DFT results

Formula; Symmetry; System; Theory; Remark; Highest Γ-point phonon frequency [1/cm]; lab value
CuPt-ordered InGaAs2; -; -; PBEsol; without LO-TO splitting; 245; -
Zr3CN2; I4/mmm; -; r2SCAN; without LO-TO splitting; 547; -
In2GaN3; P-3m1; -; PBEsol; without LO-TO splitting; 558; -
cubic lithium bismuthide; Fm-3m; -; PBEsol; without LO-TO splitting; 323; -
MgZnTe2; P3m1; -; PBEsol; without LO-TO splitting; 262; -
In3BSb4; P-43m; -; PET-OMAD-S (machine-learned potential); without LO-TO splitting; 443; -
TaSi2C3; I-4m2; -; LDA; without LO-TO splitting; 801; -
GaAl2PAs2; Cm; -; PBEsol; without LO-TO splitting; 414; -
Ga2AlN3; P3m1; (0001) plane strained biaxially by +2%; PBEsol; without LO-TO splitting; 731; -
rock-salt lanthanum monotelluride; -; -; LDA; without LO-TO splitting; 161; -
defect chalcopyrite HgAl2Se4; -; -; PET-OMAD-S (machine-learned potential); without LO-TO splitting; 370; -
Hf3ZrN4; Pm-3m; -; r2SCAN; without LO-TO splitting; 526; -
wurtzite beryllium sulfide; -; -; PBEsol; without LO-TO splitting; 610; -
β-Sn; I41/amd; at 1.5 GPa; PBE+D3(BJ); without LO-TO splitting; 137; Sn (β-Sn, I41/amd): highest zone-centre phonon 126.6 cm⁻¹ (Γ5 mode, zero-pressure value of fit to pressure data, Raman spectroscopy)
TaRuRhAl; P4mm; -; PET-OMat-S (machine-learned potential); without LO-TO splitting; 329; -
B2 CaCd; Pm-3m; -; PBEsol; without LO-TO splitting; 150; -
hcp magnesium; P63/mmc; (0001) plane strained biaxially by +1.5%; SevenNet-l3i5 (machine-learned potential); without LO-TO splitting; 223; unstrained Mg (hcp, P63/mmc): highest zone-centre phonon 7.23 THz (290 K, Γ3+ mode, from force-constant fit to measured phonon data)
copper aluminum ditelluride; I-42d; -; PBE; without LO-TO splitting; 308; -
Ti3InN; Pm-3m; -; PBEsol; without LO-TO splitting; 603; -
TiRuNiAl; P4mm; -; MACE-MPA-0 (machine-learned potential); without LO-TO splitting; 347; -
NaNbS2; P63/mmc; -; PET-OMAD-S (machine-learned potential); without LO-TO splitting; 398; -
CsCl-type PdMg; Pm-3m; -; PBEsol; without LO-TO splitting; 250; -
AlIrAgCu; P3m1; -; PBEsol; without LO-TO splitting; 379; -
hexagonal diamond silicon; -; -; PBEsol; without LO-TO splitting; 503; highest zone-centre phonon 516 cm⁻¹ (4-layer polytype, powder, Raman at room temperature)